C15 HfNi2 by SevenNet-0 (machine-learned potential) -> atomic volume 13.8 Å^3/atom; vs experimental value: volume = 13.72 Å³/atom (diffraction)